At the Stillinger-Weber (force field) level, 4H-SZn (P6_3mc) ((0001)-plane biaxial strain: +0.8%) (remark: without LO-TO splitting) shows a top zone-centre optical mode of 471 cm-1. Experiment gives unstrained SZn (F-43m) a highest zone-centre phonon of 276.9 cm⁻¹ (inelastic neutron scattering at room temperature).
According to r²SCAN, NiAs-type PtSn (P6_3/mmc) (uniaxially strained by -3% along [11-20]) (remark: without LO-TO splitting) has a top zone-centre optical mode of 186 cm-1.
According to PET-OMat-S (machine-learned potential), Cu3SbTe4 (Pm-3m) (remark: without LO-TO splitting) has a top zone-centre optical mode of 204 cm-1.
According to r²SCAN, Ga3Li (Pm-3m) (remark: without LO-TO splitting) has a top zone-centre optical mode of 319 cm-1.
According to r²SCAN, B2 LiMg (remark: without LO-TO splitting) has a top zone-centre optical mode of 334 cm-1.
At the GGA-PBE level, ordered Zr0.5Ti0.5O2 (I-4m2) ((001)-plane biaxial strain: +1%) (remark: without LO-TO splitting) shows a top zone-centre optical mode of 614 cm-1. As measured, unstrained Zr0.5Ti0.5O2 (alloy, Pbcn) has a highest zone-centre phonon of 799 cm⁻¹ (Raman spectroscopy).
At the PET-OMAD-S (machine-learned potential) level, Ag3CuCl2Br2 (R-3m) (remark: without LO-TO splitting) shows a top zone-centre optical mode of 209 cm-1.
According to Buckingham (force field), rutile O2Ti (P4_2/mnm) ((001)-plane biaxial strain: -1.5%) (remark: without LO-TO splitting) has a top zone-centre optical mode of 915 cm-1. Experimentally, unstrained O2Ti (rutile, P42/mnm) has a highest zone-centre phonon of 826 cm⁻¹ (Raman).
According to MACE-MPA-0 (machine-learned potential), GeMg2O4Zn (P4mm) (remark: without LO-TO splitting) has a top zone-centre optical mode of 529 cm-1.
According to WC, 2H-CuGaO2 (ε_biax = -1.5% in the (0001) plane, all other strains zero) (remark: without LO-TO splitting) has a top zone-centre optical mode of 777 cm-1. Experiment gives unstrained CuGaO2 (rhombohedral delafossite, R-3m) a highest zone-centre phonon of 729 cm⁻¹ (Raman spectroscopy).
According to EAM (force field), CoCu2Al (R3m) (remark: without LO-TO splitting) has a top zone-centre optical mode of 290 cm-1.
At the GGA-PBEsol level, ordered Ge0.25Si0.75 (R3m) ((0001)-plane biaxial strain: -1.5%) (remark: without LO-TO splitting) shows a top zone-centre optical mode of 506 cm-1. As measured, Ge0.25Si0.75 (diamond-type random alloy, Fd-3m) has a highest zone-centre phonon of 502 cm⁻¹ (film, 300 K, Raman scattering).
According to GGA-PBEsol, tetragonal O3PbTi ((100)-plane biaxial strain: +2.4%) (remark: without LO-TO splitting) has a top zone-centre optical mode of 685 cm-1. In the lab, unstrained O3PbTi (tetragonal perovskite, P4mm) shows a highest zone-centre phonon of 626.8 cm⁻¹ (ceramic, 300 K, unpolarised Raman).
At the r²SCAN level, ordered PbHf0.5Zr0.5O3 (Fm-3m) (remark: without LO-TO splitting) shows a top zone-centre optical mode of 849 cm-1.
At the r2SCAN+D4 level, ordered GaP0.5As0.5 (R3m) (fixed In2PAs cell) (remark: without LO-TO splitting) shows a top zone-centre optical mode of 271 cm-1.
At the PET-OMAD-S (machine-learned potential) level, Hf3WO8 (P-4m2) (remark: without LO-TO splitting) shows a top zone-centre optical mode of 658 cm-1.
At the r²SCAN level, L12 NiPt3 (Pm-3m) (remark: without LO-TO splitting) shows a top zone-centre optical mode of 204 cm-1.
At the GGA-PBE level, 4H-CSi (ε_biax = +4.5% in the (0001) plane, all other strains zero) (remark: without LO-TO splitting) shows a top zone-centre optical mode of 848 cm-1. Experimentally, unstrained CSi (3-layer polytype, F-43m) has a highest zone-centre phonon of 795 cm⁻¹ (Raman).
At the PET-OMAD-S (machine-learned potential) level, TaNbN2 (P-6m2) (remark: without LO-TO splitting) shows a top zone-centre optical mode of 594 cm-1.
At the PET-OMat-S (machine-learned potential) level, PdCuAuSn (Pmm2) (remark: without LO-TO splitting) shows a top zone-centre optical mode of 176 cm-1.
According to GGA-PBEsol, cubic AsGa (remark: without LO-TO splitting) has a top zone-centre optical mode of 263 cm-1. In the lab, it shows a highest zone-centre phonon of 269.1 cm⁻¹ (polycrystal, 295 K, micro-Raman).
According to GGA-PBE, AlAuZn (F-43m) (remark: without LO-TO splitting) has a top zone-centre optical mode of 217 cm-1.
According to r²SCAN, Cu2O3Sr (Cmmm) (P = 4.5 GPa) (remark: without LO-TO splitting) has a top zone-centre optical mode of 617 cm-1.
According to MACE-MPA-0+D3(BJ) (machine-learned potential), Hf2LaO7Sc (C2) (remark: without LO-TO splitting) has a top zone-centre optical mode of 758 cm-1.
At the GGA-PBE level, wurtzite CdSe (remark: without LO-TO splitting) shows a top zone-centre optical mode of 175 cm-1.
According to r²SCAN, Pb2SSe2Zn (I-4m2) (fixed Cd2ZnSSe2 cell) (remark: without LO-TO splitting) has a top zone-centre optical mode of 296 cm-1.
According to SevenNet-0 (machine-learned potential), ordered AlAs0.5Sb0.5 (R3m) ((10-10)-plane biaxial strain: +1.6%) (remark: without LO-TO splitting) has a top zone-centre optical mode of 300 cm-1.
At the PET-OMat-S (machine-learned potential) level, Be3C2Ge (P6_3/mmc) (remark: without LO-TO splitting) shows a top zone-centre optical mode of 806 cm-1.
At the LDA level, STe2Y2 (R-3m) (fixed Bi2Te2S cell) (remark: without LO-TO splitting) shows a top zone-centre optical mode of 223 cm-1.
According to optB88-vdW, Sn2CGe (P-4m2) (remark: without LO-TO splitting) has a top zone-centre optical mode of 463 cm-1.
At the LDA level, Mo2N3Zr (P6_322) (remark: without LO-TO splitting) shows a top zone-centre optical mode of 599 cm-1.
According to GGA-PBE, B2NP (P3m1) ((11-20)-plane biaxial strain: -1%) (remark: without LO-TO splitting) has a top zone-centre optical mode of 981 cm-1.